{"compound": "α-CsCl", "space_group": "Pm-3m", "system": "(110) slab, film thickness 23.0 Å", "method": "GGA-PBEsol", "electron affinity [eV]": 0.91}
{"compound": "maslovite (PtBiTe)", "system": "(001) slab, film thickness 6.8 Å", "method": "GGA-PBE", "electron affinity [eV]": 4.27}
{"compound": "VWMoSi6", "space_group": "Fmm2", "method": "GGA-PBEsol", "enthalpy of formation [eV/atom]": -0.53}
{"compound": "zinc-blende AlN", "system": "(110) slab, film thickness 6.2 Å", "method": "PBE0@PBE", "calculated min. direct gap [eV]": 4.639, "observed": "AlN (F-43m): smallest direct gap 5.93 eV (film, spectroscopic ellipsometry)"}
{"compound": "half-Heusler LiZnP", "system": "Pb-for-Li substitution (Pb_Li), 1 out of 16", "method": "GGA-PBEsol", "substitution energy E_sub [eV]": 4.66}
{"compound": "Bi2Te3", "system": "Si substituting for Bi in a sheet, 12.5% Si", "method": "GGA-PBE", "remark": "doubtful", "work function Φ [eV]": 5.01}
{"compound": "Li2Si", "space_group": "R-3m", "method": "GGA-PBEsol", "length of lattice vector a [Å]": 4.333, "unit-cell edge length c [Å]": 18.42}
{"compound": "theta-Al2O3", "system": "(100) slab, film thickness 17.4 Å", "method": "SevenNet-0 (machine-learned potential)", "surface formation energy [J/m2]": 0.59, "observed": "Al2O3 (phase not stated): mean surface energy 0.905 J/m² (face)"}
{"compound": "ordered InSb0.25As0.75", "space_group": "I-42m", "method": "GGA-PBE", "remark": "doubtful: the cell and its end members may not have kept one structure", "alloy formation enthalpy from the I-4m2 parent compounds InSb and InAs [meV/atom]": 4.529}
{"compound": "ordered Cd0.25Hg0.25Zn0.5S", "space_group": "Cm", "system": "(010) slab, film thickness 5.9 Å", "method": "HSE06@PBE", "calculated min. direct gap [eV]": 3.022}
{"compound": "AlCu", "space_group": "P4/mmm", "system": "(110) slab, film thickness 7.9 Å", "method": "PET-OMat-S (machine-learned potential)", "surface formation energy [J/m2]": 1.22}
{"compound": "SnSiGe2", "space_group": "P3m1", "system": "(11-20) surface, 6.2 Å film, hydrogen-capped", "method": "GGA-PBE", "IP [eV]": 5.03}